{"formula": "Na2AgCd2O2F3", "sg": "I4mm, no. 107", "xc": "DFT-HSE06", "calculated band gap [eV]": 1.20}
{"formula": "CdGeP2 chalcopyrite", "xc": "DD-RSH-CAM with spin-orbit coupling", "calculated band gap [eV]": 1.76, "observed": "band gap 1.8 eV (0 K)"}
{"formula": "Ag2TeSe2S", "sg": "Cc, no. 9", "xc": "HSEsol", "calculated band gap [eV]": 1.78}
{"formula": "La3SbO3F3", "sg": "R3m, no. 160", "xc": "DFT-HSE06", "calculated band gap [eV]": 1.84}
{"formula": "CsLuSe2", "sg": "P63/mmc, no. 194", "xc": "DFT-HSE06", "calculated band gap [eV]": 2.71}
{"formula": "Ni2Zr3S6", "sg": "R3", "xc": "DD-r2SCANH with spin-orbit coupling", "calculated band gap [eV]": 0.46}
{"formula": "PtZr4GeTe4", "sg": "P2/m, no. 10", "xc": "DFT-PBE", "calculated band gap [eV]": 0.00}
{"formula": "Sr3PbTe4", "sg": "Pm-3m, no. 221", "xc": "DD-r2SCANH with spin-orbit coupling", "calculated band gap [eV]": 0.90}
{"formula": "BaIr2Si2", "sg": "I4/mmm, no. 139", "xc": "DFT-r2SCAN", "calculated band gap [eV]": 0.00}
{"formula": "CdCoTc2O6", "sg": "R3, no. 146", "xc": "r2SCAN+U", "calculated band gap [eV]": 1.46}
{"formula": "Li2SnS3", "sg": "C2/m, no. 12", "xc": "DFT-HSE06", "calculated band gap [eV]": 2.33, "observed": "Li2SnS3 (monoclinic, C2/c): band gap 2.38 eV"}
{"formula": "MnTcO4", "sg": "P-1, no. 2", "xc": "r2SCAN+U", "calculated band gap [eV]": 0.50}
{"formula": "Li3Cu3V2O8", "sg": "P1, no. 1", "xc": "DD-r2SCANH with spin-orbit coupling", "calculated band gap [eV]": 2.54}
{"formula": "Ag2BaSe2", "sg": "I4/mmm, no. 139", "xc": "DFT-r2SCAN", "calculated band gap [eV]": 1.18}
{"formula": "NaHg2InTe4", "sg": "I-42m", "xc": "DFT-HSE06", "calculated band gap [eV]": 0.89}
{"formula": "CuBe2AsS", "sg": "P4/nmm", "xc": "r2SCAN+rVV10", "calculated band gap [eV]": 1.60}
{"formula": "BaBe3Te4", "sg": "Ama2", "xc": "r2SCAN+rVV10", "calculated band gap [eV]": 1.96}
{"formula": "Sr2FeReO6", "sg": "Fm-3m, no. 225", "xc": "r2SCAN+U", "calculated band gap [eV]": 0.00}
{"formula": "Ca7Mn3F20", "sg": "R-3m, no. 166", "xc": "r2SCAN+U", "calculated band gap [eV]": 4.37}
{"formula": "BaMgO2", "sg": "P3121, no. 152", "xc": "DFT-HSE06", "calculated band gap [eV]": 4.71}
{"formula": "Li2BaGeSe4", "sg": "I-42m, no. 121", "xc": "r2SCAN+rVV10", "calculated band gap [eV]": 1.70, "observed": "band gap 2.4 eV (tetragonal)"}
{"formula": "Ta3Nb4B2C6", "sg": "R-3m, no. 166", "xc": "DFT-r2SCAN", "calculated band gap [eV]": 0.00}
{"formula": "Hf2SnS6", "sg": "P-3m1", "case": "no spin", "xc": "DFT-PBE", "calculated band gap [eV]": 1.20}
{"formula": "MgWO4", "sg": "F-43m", "xc": "DFT-PBE", "calculated band gap [eV]": 5.07, "observed": "MgWO4 (wolframite, monoclinic, P2/c): band gap 4.06 eV"}